Q: What does hybrid DFT (HSE06) give for BaO₆Br₂ in C2/c, no. 15?
A: The computed Eg (direct) is 6.203 eV.

Q: What does HSEsol give for the (100) surface plane of LaAuO₃ in P2₁/m, no. 11 (11.4 Å slab)?
A: The computed Eg (direct) is 3.294 eV.

Task: estimate the HISS result for the (010) surface plane of Cu₂GeS₃ in Cmc2₁, no. 36 (9.6 Å slab).
Answer: computed Eg (direct) 2.379 eV
When bulk Cu2GeS3 (Cc) is measured, the band gap is 1.65 eV (powder, 295 K, quantum-efficiency edge).

Task: estimate the hybrid DFT (HSE06) result for Rb₂PBr₅ in I4mm, no. 107.
Answer: computed Eg (direct) 3.357 eV

Task: estimate the hybrid DFT (HSE06) result for Ga₃N₂P in C2, no. 5.
Answer: computed Eg (direct) 1.961 eV

Q: What does hybrid DFT (HSE06) give for the (110) surface of SrGeV2O8 in C2/m (9.2 Å film)?
A: The computed Eg (direct) is 4.370 eV.

Q: What does HISS give for a two-dimensional crystal of ZrSn₃Se₈ in P2/m, no. 10 (2 ML)?
A: The computed Eg (direct) is 1.166 eV.

Task: estimate the hybrid DFT (HSE06) result for the (010) surface plane of ordered Mg₀.₅Cd₀.₅O in Pmmn, no. 59 (4.5 Å slab).
Answer: computed Eg (direct) 2.951 eV

Q: What does DFT (PBEsol) give for the (010) surface plane of MgCd₅Te₆ in Cm, no. 8 (6.9 Å slab)?
A: The computed Eg (direct) is 1.687 eV.

Q: What does HSE06+D3 give for a two-dimensional crystal of Hf₂PtSe₃Te₃ in Cm, no. 8 (2 ML) (remark: doubtful: the cells may differ in a second way, such as a distortion that only some of them made, so their differences needn't come from the stated change)?
A: The computed Eg (direct) is 0.818 eV.

Q: What does HISS+SOC give for the (010) surface of CsHS2O7 in P-1 (7.6 Å film)?
A: The computed Eg (direct) is 8.111 eV.

Q: What does DFT (r2SCAN) give for LuH₂O₂Cl in P2₁/m, no. 11?
A: The computed Eg (direct) is 5.369 eV.

Task: estimate the hybrid DFT (HSE06) result for the (010) surface plane of In₂AlSb₃ in Imm2, no. 44 (20.3 Å slab).
Answer: computed Eg (direct) 1.244 eV

Task: estimate the SG4 result for HfSn₄S₉Se in Cm, no. 8.
Answer: computed Eg (direct) 0.880 eV

Task: estimate the hybrid DFT (HSE06) result for the (100) surface plane of BaZnTiSe₄ in P4/nbm, no. 125 (8.1 Å slab).
Answer: computed Eg (direct) 2.987 eV

Task: estimate the GW (G0W0@r2SCAN) result for the (001) surface plane of IrAsTe in P2₁/c, no. 14 (12.4 Å slab).
Answer: computed Eg (direct) 0.708 eV

Task: estimate the hybrid DFT (HSE06) result for the (001) surface of CuSbS2 in C2/c (5.3 Å film) (remark: doubtful).
Answer: computed Eg (direct) 0.883 eV
In the lab, bulk CuSbS2 (Pnma) shows a smallest direct gap of 1.45 eV (powder, diffuse reflectance).

Task: estimate the hybrid DFT (HSE06) result for the (010) surface plane of Bi₂O₃ in Pbcn, no. 60 (5.2 Å slab).
Answer: computed Eg (direct) 4.115 eV
In experiments on bulk Bi2O3 (β, tetragonal, P-421c), the band gap is 2.58 eV.

Task: estimate the hybrid DFT (HSE06) result for the (100) surface plane of NaAg₄Cl₅ in I4/mmm, no. 139 (5.8 Å slab) (remark: doubtful: the cells may differ in a second way, such as a distortion that only some of them made, so their differences needn't come from the stated change).
Answer: computed Eg (direct) 2.710 eV

Q: What does HSE12s give for Sb₂S₃ in P-1, no. 2?
A: The computed Eg (direct) is 2.854 eV and the hole effective mass (harmonic mean over directions) is 1.612 m₀.
In the lab, Sb2S3 (Pnma) shows a smallest direct gap of 1.72 eV (single crystal, optical absorption).

Q: What does DFT (PBEsol) give for BaCaPb in P4/nmm, no. 129 (remark: doubtful: the gap is so narrow that the bands may be crossed or inverted)?
A: The computed Eg (direct) is 0.084 eV.

Q: What does HISS give for the (100) surface plane of anti-B-sesquioxide-type Mg₃N₂ (15.3 Å slab)?
A: The computed Eg (direct) is 2.099 eV.
In the lab, bulk Mg3N2 (anti-bixbyite, Ia-3) shows a band gap of 2.8 eV.

Q: What does HISS give for the (101) surface of Ag2HgBr4 in I-42m (10.7 Å film)?
A: The computed Eg (direct) is 3.227 eV.

Q: What does HISS give for the (010) surface plane of ordered SnS₀.₅Te₀.₅ in Pmc2₁, no. 26 (13.8 Å slab) (remark: doubtful: the cells may differ in a second way, such as a distortion that only some of them made, so their differences needn't come from the stated change)?
A: The computed Eg (direct) is 0.972 eV.